Simulation summary

Experiment gives unstrained SiC (2H, P63mc) a band gap of 3.3 eV (298 K, indirect, approximate). 2H-SiC in P63mc (+6.75% shear strain between [11-20] and [1-100]) was studied in DFT-PBEsol, where its computed band gap equals 1.63 eV. Pt2Au in Fd-3m was studied in DFT-HSE06, where its computed band gap equals 0.00 eV. CaAl2TiO6 in R3 was studied in AM05, where its computed band gap equals 3.17 eV. YScCTe in P-6m2 was studied in HISS, where its computed band gap equals 0.00 eV. Experiment gives LuPO4 (I41/amd) an optical gap of 8.6 eV (host exciton creation energy). Within r2SCAN+D4, zircon-type lutetium(III) phosphate in I41/amd is found to have a computed band gap of 6.93 eV. ZrMoNiSi3 in Amm2 (fixed ZrHfNiSi3 cell) was studied in r2SCAN+rVV10, where its computed band gap equals 0.00 eV. Within DFT (LDA), Ca2SeH2 in I4/mmm is found to have a computed band gap of 1.85 eV. Experimentally, BaS2 (C2/c) has an optical gap of 2.7 eV (give or take 0.1, taken as an indirect gap, at room temperature, from a Tauc plot of transmittance, on a polycrystalline film). barium disulfide in Immm was studied in DFT-PBEsol, where its computed band gap equals 0.76 eV. Cs4HFBr2 in P2/m was studied in DFT-r2SCAN, where its computed band gap equals 3.65 eV. Within r2SCAN+D4, SrGa4O7 in C2/c (+1.6% [001] uniaxial strain) is found to have a computed band gap of 3.28 eV. Experiment gives unstrained NbB2 (AlB2 type, P6/mmm) a band gap of 0 eV (a metal, no gap). AlB2-type NbB2 in P6/mmm (+2.4% shear strain between [11-20] and [0001]) was studied in PBEsol+DMFT, where its computed band gap equals 0.00 eV. LuSb2O4Cl in P4/mmm (+1.6% biaxial strain parallel to (100)) was studied in LC-ωPBE, where its computed band gap equals 6.40 eV. Within PBEsol0, ordered Cd0.75Zn0.25Se0.5Te0.5 in R3m is found to have a computed band gap of 1.68 eV. Within AM05, Ga4N3P in Cm is found to have a computed band gap of 0.00 eV. Within DFT-r2SCAN, MgCu2ZrTe4 in I-42m is found to have a computed band gap of 0.91 eV. As measured, YCuTe2 (low-temperature trigonal, P-3m1) has a band gap of 0.6 eV (ceramic). Within DFT-HSE06, YCuTe2 in Cm is found to have a computed band gap of 1.27 eV. GaSc3SeTe5 in Pm was studied in SCAN+rVV10, where its computed band gap equals 0.00 eV. Within DFT-HSE06, W2AlC in P63/mmc (fixed Ti2AlC cell) is found to have a computed band gap of 0.00 eV. As measured, Sr2CaWO6 (P21/c) has a band gap of 3.6 eV (powder, diffuse reflectance). Within r2SCAN+rVV10, Sr2CaWO6 in C2/m is found to have a computed band gap of 3.50 eV. Ni6Ge2Si in P-62m (+2% biaxial strain in the (0001) plane) was studied in DFT-HSE06, where its computed band gap equals 0.00 eV. Within DFT-r2SCAN, ordered Ba2Si0.5Ge0.5Te4 in Pm is found to have a computed band gap of 1.02 eV. CsAgPbF6 in P312 was studied in optB88-vdW (remark: doubtful: it relaxed to a cell whose proportions differ from the given one's by over 8%), where its computed band gap equals 0.69 eV. Within r2SCAN0, CaHfGeO5 in C2/c is found to have a computed band gap of 6.82 eV. Within DD-PBE0, CdZn2STe2 in I-4m2 is found to have a computed band gap of 1.64 eV.